Computed values

According to SevenNet-0 (machine-learned potential), N_O (next to 1 Ir and 2 Pt) in IrPtO4 [P-421m, No. 113] (1 out of 16) has a substitution energy of 2.73 eV. At the SevenNet-l3i5 (machine-learned potential) level, chalcopyrite zinc germanium phosphide [I-42d, No. 122] shows a formation energy per atom of -0.22 eV per atom. Measurements on it find a formation enthalpy of -96.7 kJ/mol. At the PBEsol level, the (010) facet of β-platinum(II) iodide [P21/c, No. 14] (12.8 Å thick layer) shows a mean nearest-neighbour (NN) spacing of 2.578 angstrom, a slab thickness between the outermost nuclei of 10.80 angstrom and a minimum interatomic distance of 2.525 angstrom. According to optB88-vdW, a sheet of TiSnSe4 [Pmn21] (4 layers) has a WF of 5.94 eV. According to PBE+D3(BJ), HfSnS4 [C2/m, No. 12] has a lattice constant a of 13.12 angstrom, a b lattice parameter of 3.624 angstrom, a unit cell dimension c of 6.358 angstrom and a lattice angle β of the conventional cell of 117.8 deg. At the PBEsol level, orthorhombic MnCoSi [Pnma] shows a lattice constant a of 5.623 angstrom, a b lattice parameter of 3.610 angstrom, a unit cell dimension c of 6.802 angstrom, a mass density of 6.828 g/cm3, a mean nearest-neighbour (NN) spacing of 2.314 angstrom and a minimum interatomic distance of 2.237 angstrom. In the lab, it shows a = 5.835 Å (powder, Guinier X-ray diffraction, on the paper's own axes). At the PBEsol level, the (010) surface of InGaAlAs3 [Imm2] (6.2 Å film) shows a mean nearest-neighbour (NN) spacing of 2.494 angstrom, a slab thickness between the outermost nuclei of 4.721 angstrom and a minimum interatomic distance of 2.451 angstrom. At the revTPSS level, the (11-20) facet of wurtzite magnesium selenide (4.2 Å thick layer) shows an E_vac − E_VBM of 6.47 eV.